Crystal & Symmetry & Case & Theory & Average volume per atom [A^3/atom] & measured \\
\hline
anti-CdCl2-type Cs$_{2}$O & No. 166 & - & PBEsol & 33.8 & volume 33.10 Å³/atom (diffraction) \\
rock-salt NbN & - & - & RPBE & 10.9 & volume 10.50 Å³/atom (diffraction) \\
cubic perovskite CaHfO$_{3}$ & No. 221 & - & rSCAN & 13.6 & - \\
ZrN & No. 194 & -0.5% biaxial strain in the (11-20) plane & PBEsol & 11.7 & unstrained ZrN (Fm-3m): volume 11.99 Å³/atom (diffraction) \\
4H-SnSe$_{2}$ & - & - & r²SCAN+D3(BJ) & 26.2 & SnSe2 (P-3m1): volume 25.64 Å³/atom (diffraction) \\
Sn3C2Ge & P3m1 & at 2 GPa & rVV10 & 20.1 & - \\
LaYAl$_{2}$O$_{6}$ & No. 155 & -0.8% uniaxial strain along [0001] & MACE-MPA-0+D3(BJ) (machine-learned potential) & 10.5 & - \\
CaC2-type LaC$_{2}$ & - & +1.6% uniaxial strain along [001] & WC & 16.6 & unstrained LaC2 (I4/mmm): volume 16.95 Å³/atom (diffraction) \\